compound	space group	system	method	remark	result	measured
C₁₈H₁₀Cl₂O₂Te₂	P-1, triclinic	-	r2SCAN+D3(BJ)-ATM	-	heat of formation -0.10 eV atom⁻¹	-
KTcCl6	R-3m	-	PET-MAD-S 1.6 (machine-learned potential)	without LO-TO splitting	highest optical phonon frequency at Γ 374 cm-1	-
Ni₄Sn₃Sb	Pmm2, orthorhombic	-	r²SCAN	-	electronic density of states near the Fermi level (within about 0.4 eV) 0.457 states/eV per atom	-
SrPb₂Te₃	P-3m1, trigonal	-	HSE12	-	calculated smallest valence-to-conduction band gap at the same k-point 1.880 eV; orientationally averaged effective hole mass (harmonic average) 0.260 m_e; polycrystalline shear modulus in the Voigt-Reuss-Hill approximation 24.01 GPa; aggregate Young's modulus Y (VRH) 60.01 GPa; C11 69.81 GPa; C12 19.03 GPa	-
Fe₄O₅	Cmcm, orthorhombic	-	PBEsol	not the ground state	electronic density of states near the Fermi level (within about 0.4 eV) 0.748 states/eV per atom; spin polarization around the Fermi energy -65.23 %; maximum atom-resolved spin moment 3.622 μ_B	-
PtNiGe2	Pm	-	r²SCAN	-	cell parameter a 6.011 angstrom; unit-cell parameter b 3.582 angstrom; lattice parameter c 11.09 angstrom; density 11.10 g/cm³; mean nearest-neighbour (NN) spacing 2.406 angstrom; conventional unit cell angle β 90.03 °	-
B2 VRu	Pm-3m, cubic	under uniaxial strain of +2.4% in the [111] direction	AM05	-	volume 13.2 Å^3/atom	unstrained VRu (Pm-3m): volume = 13.37 Å³/atom (diffraction)
Ge3Bi2Te6	R3m	+1.5% uniaxial strain along [11-20]	HSE06	-	electronic density of states near the Fermi level (within about 0.4 eV) 0.160 states/eV per atom	-
Li₂PdAl	F-43m, cubic	-	GW (G₀W₀@PBEsol)	-	electronic density of states near the Fermi level (within about 0.2 eV) 0.366 states/eV per atom; Fermi-surface average of vF 8.472 10⁵ m/s	-
Ca3Mg2Cu2P4	P-3m1	-	LDA+SOC	doubtful: the gap is so narrow that the bands may be inverted	me* 0.56 m_e	-
AgAuSnO₂	C2/c, monoclinic	-	mBJ	-	calculated energy band gap 1.13 eV	-
CdLaAu₂Zn₂	P-3m1, trigonal	under uniaxial strain of +2.25% in the [11-20] direction	r²SCAN	-	electronic density of states near the Fermi level (within about 0.2 eV) 0.512 states/eV per atom; energy relative to the unstrained structure 3.330 meV per atom; uniaxial stress (+ tensile, − compressive) 2.191 GPa	-
In2Ga2BAs5	Cm	-2% uniaxial strain along [100]	r²SCAN	-	volume 22.5 Å^3/atom	-
BaAu2P2	I4/mmm	-	PBEsol	-	electronic density of states near the Fermi level (within about 0.2 eV) 0.222 states/eV per atom	-
SrTe₃	P-42₁m, tetragonal	-	AM05	doubtful: this method may have relaxed the cell to another structure than the given one	calculated energy band gap 0.47 eV	-
Ba₂PbZr₃O₉	C2, monoclinic	+3.6% biaxial strain in (100), no Poisson relaxation	PBEsol	doubtful	orientationally averaged effective hole mass (harmonic average) 1.216 m_e	-
Hf2OCl5	I4/mmm	+2% biaxial strain in the (001) plane, other dimensions held	PET-OMat-S (machine-learned potential)	-	energy relative to the unstrained structure 9.422 meV per atom; average in-plane stress (tensile positive) 2.541 GPa	-
RbKN6	I422	-	LDA	-	calculated smallest valence-to-conduction band gap at the same k-point 4.040 eV	-
Sc4ZrCd5	P4/mmm	-	r²SCAN	-	cell parameter a 3.508 angstrom; lattice parameter c 17.68 angstrom; density 6.357 g/cm³; mean nearest-neighbour (NN) spacing 3.038 angstrom	-
wurtzite GeC	P63mc	-	LDA	-	calculated energy band gap 2.32 eV	-
C₄H₉NO₂Se	P-1, triclinic	-	rVV10	-	orientationally averaged effective hole mass (harmonic average) 2.421 m_e	-
CsMg₂Cd₂As₃	Pmmm, orthorhombic	-	r²SCAN	-	density 4.756 g/cm³; mean nearest-neighbour (NN) spacing 2.838 angstrom; cell parameter a 4.475 angstrom; unit-cell parameter b 4.506 angstrom; lattice parameter c 10.93 angstrom; average of the 8 shortest interatomic distances from the Cd site 2.962 angstrom	-
MoCr₃Al₂C₂	P3m1, trigonal	ε_biax = +0.5% in the (10-10) plane	r2SCAN+SOC	-	electronic density of states near the Fermi level (within about 0.2 eV) 0.689 states/eV per atom	-
TiSn₂O₆	P-31m, trigonal	same cell size and shape as ZrSn₂O₆	MACE-MPA-0 (machine-learned potential)	-	C44 95.76 GPa; Hill-averaged Poisson ratio 0.236; polycrystalline longitudinal sound velocity 6.417 km s⁻¹; transverse acoustic velocity vT in polycrystalline form 3.769 km s⁻¹; Debye temperature from elastic constants 533.1 K	-